Simulation summary

Pt5Zn (space group #65)
functional: DFT (PBEsol)
density of states within about 0.2 eV of the Fermi level: 0.830 states/eV per atom
shear modulus (Hill average): 82.42 GPa
Young's modulus (Hill average): 223.7 GPa
Poisson's ratio (Hill average): 0.357
longitudinal speed of sound in a polycrystal: 4.345 km/s
transverse speed of sound in a polycrystal: 2.051 km/s

Sc4ZrO4 (space group #87)
functional: DFT (PBEsol)
remark: without LO-TO splitting
highest zone-center phonon frequency: 484 cm-1

LaYSbTe (space group R3m)
functional: DFT (PBEsol)
elastic constant C13: 50.39 GPa
elastic constant C33: 85.86 GPa
elastic constant C44: 54.04 GPa
Drude plasma energy (mean over directions): 4.115 eV
Drude plasma energy (in the basal plane): 4.048 eV
Drude plasma energy (along c): 4.247 eV

RbAgH2I4 (space group #23)
functional: HSE06 hybrid DFT
theoretical band gap: 4.0 eV

AgAuAl2O4 (space group #187), +1% [0001] uniaxial strain
functional: PET-OMat-S (machine-learned potential)
energy relative to the unstrained cell: 1.506 meV/atom
uniaxial stress, positive in tension: 4.150 GPa

BaLaCu2Ge2 (space group #99)
functional: DFT (PBEsol)
bulk modulus: 43 GPa

Ti4RhPd (space group P4/mmm)
functional: r2SCAN meta-GGA
formation energy: -0.6 eV/atom

chalcopyrite AIS, +2% [100] uniaxial strain
functional: HISS
theoretical smallest direct gap: 2.086 eV
energy relative to the unstrained cell: 0.945 meV/atom
uniaxial stress, positive in tension: 0.632 GPa
observed: unstrained AgInS2 (chalcopyrite, I-42d): band gap 1.9 eV

RuIrGa2 (space group #123)
functional: DFT (PBEsol)
remark: doubtful
mean Fermi velocity: 5.244 10⁵ m/s

Mn3Fe2 (space group P4/mmm)
functional: PET-OMat-S (machine-learned potential)
volume: 11 Å³/atom

W2C (space group P-31m)
functional: HSE06 hybrid DFT
density of states within about 0.2 eV of the Fermi level: 0.435 states/eV per atom

AuPd5As (space group #123)
functional: r2SCAN meta-GGA
phonon-limited resistivity at 300 K: 9 μΩ cm

zircon-type hafnium orthosilicate, +1.5% [001] uniaxial strain
functional: r2SCAN+rVV10
energy relative to the unstrained cell: 2.964 meV/atom
uniaxial stress, positive in tension: 5.839 GPa

In5Ga2Sb7 (space group #160)
functional: DFT (PBEsol)
lowest optical phonon at the zone centre (negative if imaginary): 20.53 cm⁻¹
mean lattice thermal conductivity at 300 K: 8.136 W/(m K)
lattice thermal conductivity across the c axis at 300 K: 8.573 W/(m K)
lattice thermal conductivity along the c axis at 300 K: 7.262 W/(m K)
mean lattice thermal conductivity at 300 K with a single isotope of each element: 8.188 W/(m K)

TaGe (space group Pnma)
functional: DFT (PBEsol)
formation energy: -0.1 eV/atom

ordered Al0.75Ga0.25P0.25As0.25Sb0.5 (space group #38)
functional: TM
mean electron effective mass: 0.13 m_e

CdGaAlSSe3 (space group #1), (001)-plane biaxial strain: +2%
functional: DFT (PBEsol)
energy relative to the unstrained cell: 2.384 meV/atom
mean in-plane stress, positive in tension: 0.762 GPa

ScTi5 (space group #189), using the ScHf5 cell parameters
functional: vdW-DF
theoretical band gap: 0.0 eV

Ga2O (space group P63mc)
functional: optB86b-vdW
remark: doubtful: it includes the strain energy of another functional's geometry
formation energy: -0.9 eV/atom
observed: Ga2O (phase not stated): formation enthalpy -84.3 kcal/mol (298 K)

ordered SrSn2Sb1.5As0.5 (space group #8)
functional: PET-OMAD-S (machine-learned potential)
shear modulus (Hill average): 25.54 GPa
Young's modulus (Hill average): 62.92 GPa
highest zone-centre vibration of the computed cell: 159.0 cm⁻¹
energy of mixing from SrSn2Sb2 and SrSn2As2 in the R-3m structure: 7.630 meV/atom
Poisson's ratio (Hill average): 0.232
longitudinal speed of sound in a polycrystal: 3.502 km/s

Ba2PtSe (space group #123)
functional: MS2
remark: doubtful: it includes the strain energy of another functional's geometry
formation energy: -1.3 eV/atom

Ga3NPAs (space group #156), under 15 GPa
functional: PET-OMat-S (machine-learned potential)
volume: 16 Å³/atom

YTiRu2 (space group #123)
functional: r2SCAN+D3(BJ)
volume: 17 Å³/atom

Be2HgZnS4 (space group P3m1)
functional: r2SCAN meta-GGA
hole mass (harmonic mean over directions): 0.598 m_e

SrNbNO2 (space group #99)
functional: DD-r2SCANH
theoretical smallest direct gap: 3.747 eV
observed: SrNbNO2 (alloy, I4/mcm): band gap 1.9 eV (optical absorption edge)

TaHfWMo (space group #99)
functional: DFT (PBEsol)
density of states within about 0.2 eV of the Fermi level: 1.154 states/eV per atom
mean Fermi velocity: 4.900 10⁵ m/s
shear modulus (Hill average): 52.02 GPa
Young's modulus (Hill average): 144.0 GPa
elastic constant C11: 289.2 GPa
elastic constant C12: 183.7 GPa

Ba2V3O9 (space group #4), ε_biax = +1% in the (001) plane, all other strains zero
functional: HSE12
net magnetic moment: 0.1 μB/atom

Ag2AuSn2 (space group #156)
functional: r2SCAN meta-GGA
volume: 22 Å³/atom

RuZn3 (space group #47)
functional: DFT (PBEsol)
lowest optical phonon at the zone centre (negative if imaginary): 75.71 cm⁻¹

Zr2Ga (space group P63/mmc)
functional: DFT (PBEsol)
resistivity times mean free path, ρλ (along c): 7.043 10⁻¹⁶ Ω m²

Mg2In2S2Se3 (space group P-3m1)
functional: HSE06+D3
density: 4.382 g/cm³
mean distance to the nearest neighbour: 2.518 Å
lattice constant a: 3.953 Å
lattice constant c: 16.22 Å
mean distance from the In site to its 4 nearest neighbours: 2.550 Å

V2MoO8 (space group Cm)
functional: HSE06 hybrid DFT
remark: doubtful: it relaxed to a cell whose proportions differ from the given one's by over 8%
formation energy: -2.2 eV/atom